When Au3SF2 [#71] (+1.6% uniaxial strain along [100]) is calculated with HSE06+D3(BJ) (remark: without LO-TO splitting), the highest-frequency Γ mode without LO–TO splitting is 371 cm⁻¹. When Ni5Sb [#65] is calculated with DFT-PBEsol, the cell volume per atom is 11.7 A^3/atom. We ran DFT-PBEsol on Sr2SiAl7 [#115] and found that its cell volume per atom is 21.5 A^3/atom. When Mg2SiO4 [#122] (at 6 GPa) is calculated with DD-r2SCANH, the calculated direct gap E_g,dir is 9.543 eV. As measured, Mg2SiO4 (forsterite, Pnma) at ambient pressure has a band gap of 8.7 eV (300 K, normal-incidence specular reflectance). When CsKLi2ZrSe4 [#3] is calculated with TASK (remark: doubtful), the conduction-band effective mass is 2.07 m₀. We ran r2SCAN-L on CuAu2Zn [#99] (remark: doubtful: it includes the strain energy of another functional's geometry) and found that its ΔE_f is -0.08 eV/atom. When RbSnInBr2Cl4 [#5] is calculated with hybrid DFT (HSE06), the ΔE_f is -1.32 eV/atom. We ran DFT-PBEsol on MgCdZn2S4 [#8] (+1.6% biaxial strain in the (001) plane) and found that its strain energy per atom is 2.850 meV/atom and its direction-averaged in-plane stress σ_ip (positive for tension) is 1.328 GPa. When SrAlPd2Ga [#119] is calculated with DFT (r2SCAN) (remark: doubtful), the c-axis Drude plasma frequency is 3.907 eV and the c-axis resistivity–mean free path product is 25.83 10⁻¹⁶ Ω m². We ran OFR2 on Pt (+1% uniaxial strain along [001]) and found that its basal-plane ρλ is 3.485 10⁻¹⁶ Ω m², its c-axis resistivity–mean free path product is 3.543 10⁻¹⁶ Ω m², its strain energy per atom is 0.702 meV/atom and its uniaxial stress σ (positive in tension) is 1.513 GPa. We ran DFT-PBEsol on Ga2Al2N3P [#156] and found that its cell volume per atom is 12.8 A^3/atom. We ran hybrid DFT (HSE06) on In5N3Sb2 [#166] and found that its cell volume per atom is 18.4 A^3/atom. We ran SevenNet-0 (machine-learned potential) on Hf4AlP [#97] and found that its elastic stiffness coefficient c44 is 53.34 GPa, its Hill-averaged Poisson ratio is 0.332, its longitudinal sound speed in the polycrystalline material is 4.122 km s⁻¹, its polycrystalline shear wave velocity is 2.068 km s⁻¹ and its Debye characteristic temperature from elastic data is 259.7 K. We ran MVS on Rb2CAs2 [#12] (remark: doubtful) and found that its conduction-band effective mass is 1.22 m₀. When Au8Sn [#139] is calculated with DFT (r2SCAN), the density ρ is 17.26 g/cm^3, the mean nearest-neighbour distance is 2.921 angstrom, the unit-cell parameter a is 8.811 angstrom, the lattice constant c is 4.199 angstrom and the ⟨d⟩ from the Au site to its 12 NNs is 2.946 angstrom. We ran DFT (r2SCAN) on SrSb2SnO6 [#146] (+4.5% uniaxial strain along [0001], other dimensions held) (remark: doubtful) and found that its frequency of the lowest Γ-point optical mode (negative values denote imaginary frequencies) is 58.25 cm⁻¹, its average ε_∞ is 3.444, its n_avg (long-wavelength limit, mean over directions) is 1.856 and its signed birefringence (n_ε − n_ω) is -0.038. We ran PET-OMAD-S (machine-learned potential) on CdPt2Si2 [#12] and found that its cell volume per atom is 16.7 A^3/atom. When RbHS [#63] (at 3 GPa, started as Cmcm) is calculated with DFT (LDA), the average ε_∞ is 3.373 and the n_avg (long-wavelength limit, mean over directions) is 1.837. We ran r2SCAN-L on TiVC [#109] and found that its electronic DOS in a window of about ±0.4 eV centered on the Fermi energy is 0.705 states/eV per atom. When Ca5Bi2O2 [P4/mmm] is calculated with WC, the conduction-band effective mass is 0.15 m₀. When Ca4Pd [Pm-3m] is calculated with PET-OMat-S (machine-learned potential), the bulk modulus K is 25 GPa. When AgInGa4Te2S2Se4 [P2] is calculated with r2SCAN+D4, the excess enthalpy over a mechanical mixture of P-42m AgInGa4S4Se4 and P-42m AgInGa4Te4Se4 is -1.552 meV/atom. When LaZnPb [#186] is calculated with DFT-PBEsol, the cell volume per atom is 25.7 A^3/atom. We ran r2SCAN+rVV10 on L12 Fe3Pt and found that its electronic DOS in a window of about ±0.4 eV centered on the Fermi energy is 0.870 states/eV per atom, its spin polarisation near the Fermi level is -73.42 % and its largest local spin magnetic moment μ_spin is 3.103 Bohr magnetons. Measurements on it find an ordered moment of 2.7 μB (for Fe). When YHBrI [P63mc] (+2% uniaxial strain along [0001], other dimensions held) is calculated with DFT (LDA), the strain energy per atom is 0.651 meV/atom and the uniaxial stress σ (positive in tension) is 0.525 GPa. When CuTi2Sb2P [#8] is calculated with DFT-PBEsol, the electronic DOS in a window of about ±0.4 eV centered on the Fermi energy is 0.697 states/eV per atom, the Voigt–Reuss–Hill shear modulus is 53.71 GPa, the E_VRH is 139.5 GPa, the ω_max(Γ) of the simulation cell is 287.7 cm⁻¹, the excess enthalpy over a mechanical mixture of P-4m2 CuTi2Sb3 and P-4m2 CuTi2P3 is 87.00 meV/atom and the Hill-averaged Poisson ratio is 0.299. When TiNiAl2 [#63] is calculated with hybrid DFT (HSE06) (remark: doubtful: it includes the strain energy of another functional's geometry), the ΔE_f is -0.56 eV/atom. We ran DFT (LDA) on PtS2 [P63mc] (+0.8% biaxial strain in the (0001) plane) and found that its strain energy per atom is 1.577 meV/atom and its direction-averaged in-plane stress σ_ip (positive for tension) is 1.802 GPa. We ran DFT-PBEsol on K3Sc3Se2STe3 [#8] (+0.8% uniaxial strain along [100]) (remark: without LO-TO splitting) and found that its highest-frequency Γ mode without LO–TO splitting is 269 cm⁻¹. When Hf2Sn2Se3S5 [#8] is calculated with HSE06+D3(BJ), the excess enthalpy over a mechanical mixture of P3m1 HfSnS4 and P3m1 HfSnSe4 is -4.658 meV/atom. We ran DFT-PBEsol on FeCo2Pd [P4mm] and found that its unit-cell parameter a is 2.594 angstrom, its lattice constant c is 7.022 angstrom, its density ρ is 9.847 g/cm^3 and its mean nearest-neighbour distance is 2.467 angstrom. We ran TASK on SrZnO2 [#166] and found that its conduction-band effective mass is 0.66 m₀.